Benchmark for VAu4 (I4/m)

### Net moment
| source | value | notes |
|---|---|---|
| r2SCAN | 0 μB/atom | calculated |
| rSCAN | 0.453 μB/atom | calculated |
| PBEsol | 0.364 μB/atom | calculated |
| PBE | 0 μB/atom | calculated |
| LDA | 0.349 μB/atom | calculated |
| lab | 0.2 μB | saturation moment per atom, approximate, one of several experimental values |
| lab | 0.2013 μB | saturation moment per atom, pulsed-field magnetization |
| lab | 0.184 μB | saturation moment per atom, Ni4Mo type |

### Lattice constant c
| source | value | notes |
|---|---|---|
| PBE | 4.044 Å | calculated |
| PBEsol | 3.977 Å | calculated |
| lab | 3.98 Å | Ni4Mo type, ordered, body-centred tetragonal cell |

### Lattice constant a
| source | value | notes |
|---|---|---|
| PBE | 6.517 Å | calculated |
| PBEsol | 6.399 Å | calculated |
| lab | 6.4 Å | Ni4Mo type |